formula & symmetry & system & expt. & functional & remark & result \\
\hline
ScTiAl$_4$ & #216 & - & - & PET-OMat-S (machine-learned potential) & - & longitudinal wave velocity of the polycrystalline aggregate 7.982 km s⁻¹; shear sound speed (polycrystalline) 4.990 km s⁻¹; elastic-constant Debye temperature T$_D$ 634.6 K \\
epsilon-Ag$_3$Sn & - & +1.5% uniaxial strain along [010] & unstrained Ag3Sn (Pmmn): volume 18.49 Å³/atom (diffraction) & PET-MAD-S 1.6 (machine-learned potential) & - & V/N 19 Å3/atom \\
LaLuY2O6 & Pm & -0.5% uniaxial strain along [100] & - & DFT (PBEsol) & without LO-TO splitting & highest optical phonon frequency at Γ 576 cm^-1 \\
BeZn4S2Se3 & R3m & - & - & hybrid DFT (HSE06) & - & min. optical phonon freq. at Γ (imag. as negative) 42.05 cm^-1 \\
TaNbPt8 & P4/m & - & - & r²SCAN+SOC & - & V/N 16 Å3/atom \\
Fe$_7$Co & #229 & - & - & DFT (PBEsol) & without LO-TO splitting & highest optical phonon frequency at Γ 335 cm^-1 \\
ZrRuFePb & #216 & - & - & DFT (r2SCAN) & - & density of electronic states g(E) within roughly 0.2 eV on either side of the Fermi level 0.200 states/eV per atom; Fermi-surface average of v$_F$ 1.665 10⁵ m/s \\
HgCd$_4$STe$_4$ & #160 & - & - & r²SCAN+D3(BJ) & - & ΔH$_f$ -0.5 eV/atom \\
Zr$_2$MgIn & #139 & - & - & DFT (r2SCAN) & - & density of electronic states g(E) within roughly 0.2 eV on either side of the Fermi level 0.860 states/eV per atom; Fermi-surface average of v$_F$ 3.955 10⁵ m/s; Drude ħω_p (rms average over x, y and z) 4.143 eV; in-plane Drude plasma frequency 4.618 eV; c-axis Drude plasma frequency 2.974 eV; ρ × λ (directional average) 12.64 10⁻¹⁶ Ω m² \\
Sc$_2$Ge & #164 & - & - & DFT (LDA) & - & density of electronic states g(E) within roughly 0.2 eV on either side of the Fermi level 1.411 states/eV per atom; Fermi-surface average of v$_F$ 1.930 10⁵ m/s; C$_{11}$ 53.47 GPa; C$_{12}$ 26.67 GPa; C$_{13}$ 41.06 GPa; C$_{33}$ 53.54 GPa \\
Zr$_2$W$_2$C$_3$ & #44 & - & - & DFT (PBEsol) & - & intrinsic resistivity at 300 K 54 micro-ohm cm \\
SnSiO4 & Cmmm & +3% biaxial strain in the (010) plane & - & DFT (PBEsol) & - & calculated electronic band gap 1.4 eV \\
Fr2ZnF5 & P4/mmm & -1% uniaxial strain along [110] & - & PET-MAD-S 1.6 (machine-learned potential) & without LO-TO splitting & highest optical phonon frequency at Γ 360 cm^-1 \\
Zn$_3$Sc$_2$O$_6$ & #160 & - & - & DFT (PBEsol) & doubtful & c-axis κ$_{lat}$ at 300 K 5.865 W/m·K \\
VFeSb & #194 & +1.5% uniaxial strain along [1-100] & - & DFT (PBEsol) & - & density of electronic states g(E) within roughly 0.2 eV on either side of the Fermi level 1.388 states/eV per atom; E$_{strained}$ − E$_{unstrained}$ 1.667 meV per atom; uniaxial normal stress (compression negative) 2.369 GPa \\
Ti$_5$Ga & #65 & - & - & hybrid DFT (HSE06) & - & density of electronic states g(E) within roughly 0.4 eV on either side of the Fermi level 0.840 states/eV per atom \\